Computed values

## tellurium [Pm-3m], -2% biaxial strain in the (001) plane
PBE results
near-Fermi-level density of states (DOS, window half-width ≈ 0.2 eV): 0.557 states/eV per atom
Fermi velocity averaged over the Fermi surface: 15.45 10⁵ m/s
E_strain: 10.45 meV/atom
mean biaxial stress (tension positive): -2.515 GPa

## CdHgSSe [P3m1], -3% biaxial strain in the (0001) plane
PET-OMAD-S (machine-learned potential) results
average volume per atom: 25.8 Å³/atom

## ScInCdO₄ [R3m]
SevenNet-l3i5 (machine-learned potential) results
bulk modulus B: 132 GPa

## YC3O6H3 [R3m]
PET-OMat-S (machine-learned potential) results
average volume per atom: 9.8 Å³/atom

## Bi₂Ag₂Au [Cmce], at 2 GPa
PBEsol results
theoretical band gap: 0.00 eV

## zinc-blende ZnTe, +2.4% biaxial strain in the (001) plane
PBEsol results
E_strain: 6.101 meV/atom
mean biaxial stress (tension positive): 1.468 GPa

## Pb₅Ag₆Eu₃ [Pmmn]
PBE+U results
theoretical E_CBM − E_VBM over the mesh k-points only (may exceed the true Eg, taken as 0 if below 0.1 eV): 0.00 eV

## half-Heusler FeVSb, on the lattice of NbFeSb
MS2 results
remark: doubtful: the cells may be in different spin or electronic states, so their differences needn't come from the stated change
electron effective mass: 0.45 m_e

## MgYGaO4 [I4mm]
PBE results
min. optical phonon freq. at Γ (imag. as negative): -204.3 1/cm
mean electronic dielectric constant ε∞: 4.255

## WMoS4 [P-6m2]
LDA results
theoretical band gap: 0.72 eV
lab value: WMoS4 (alloy, P63/mmc): band gap = 1.4 eV (photoluminescence at ambient conditions)

## Cd₆S₂Se₃Te [P31m], +1.2% uniaxial strain along [0001]
PBE+D3 results
theoretical band gap: 0.78 eV

## MgZn2Se3 [P3m1]
PBEsol results
bulk modulus B: 58 GPa

## TiReS3Te [P3m1]
PBE+D3(BJ) results
E_f: -0.64 eV per atom

## GeSi4C5 [P3m1]
PBEsol results
average volume per atom: 10.7 Å³/atom

## ZnCdSe₂ [Cm]
PBEsol results
directionally averaged hole effective mass (harmonic mean): 0.204 m_e

## Hg₆VMg [P-6m2]
PBE results
net magnetization: 0.40 μB per atom

## GaIn₃Li₄Se₈ [R3m], +1% biaxial strain in the (0001) plane, other dimensions held
PBE results
E_strain: 1.156 meV/atom
mean biaxial stress (tension positive): 0.818 GPa

## Ga3PAs2 [I-4m2]
PBE results
C33: 107.8 GPa
C44: 53.49 GPa
Poisson's ratio from the Hill-averaged bulk and shear moduli: 0.239
Vickers hardness HV from an empirical formula: 6.451 GPa
polycrystalline longitudinal sound velocity: 5.160 km s⁻¹
isotropic aggregate VS: 3.021 km s⁻¹

## Cs2AgGaF6 [Fm-3m]
PBE results
mass density: 5.098 g cm⁻³
mean NN distance: 2.264 Å
a: 8.988 Å
average Ag-site bond length (6 nearest neighbors): 2.534 Å

## Ta2InSnS4 [P-6m2]
PBE results
remark: doubtful: it includes the strain energy of another functional's geometry
E_f: -0.90 eV per atom

## CoCO3 [R-3c]
PBE+U results
a: 4.706 Å
unit-cell edge length c: 15.07 Å
lab value: a = 4.658, c = 14.958 Å (calcite type (cobalticalcite), 299 K, X-ray diffraction)

## silicon(IV) oxide [I4₁/amd]
PBEsol results
energy relative to the Fddd phase: 123.0 meV/atom

## HfGeTi₂O₈ [Pmm2]
SCAN results
directionally averaged hole effective mass (harmonic mean): 2.131 m_e

## orthorhombic silicon(IV) selenide [Ibam], +1% biaxial strain in the (100) plane
SevenNet-0+D3(BJ) (machine-learned potential) results
remark: doubtful: it relaxed to a cell whose proportions differ from the given one's by over 8%
average volume per atom: 26.9 Å³/atom
lab value: unstrained SiSe2 (Ibam): volume = 28.28 Å³/atom (diffraction)

## AlGaSb₂ [P-4m2]
PBEsol results
remark: without LO-TO splitting
top zone-centre optical mode: 334 1/cm

## In2GaNAs2 [P3m1]
PBE results
mass density: 5.623 g cm⁻³
mean NN distance: 2.323 Å
a: 3.992 Å
unit-cell edge length c: 9.911 Å
average N-site bond length (4 nearest neighbors): 2.272 Å

## CoPtGeSi [Pmc2₁]
PBEsol results
E_f: -0.54 eV per atom

## FeRuS₄ [P2/m]
GW (G0W0 from PBEsol) results
theoretical minimum direct band gap: 1.060 eV

## disodium peroxide [P-62m], -2.4% biaxial strain in the (11-20) plane, other dimensions held
PBE results
mean NN distance: 1.948 Å
shortest Na–neighbor distance in the first coordination shell: 2.306 Å
maximum distance from Na to its first-shell neighbors: 2.455 Å

## SnSi3O8 [C2/m], on the lattice of GeSi3O8
HSE06@PBE results
theoretical band gap: 6.48 eV

## titanium nickelide [P-6m2]
PBE results
average volume per atom: 13.8 Å³/atom
lab value: TiNi (P21/m): volume = 13.73 Å³/atom (diffraction)

## MgZnF4 [I41/amd]
SevenNet-0 (machine-learned potential) results
average volume per atom: 10.6 Å³/atom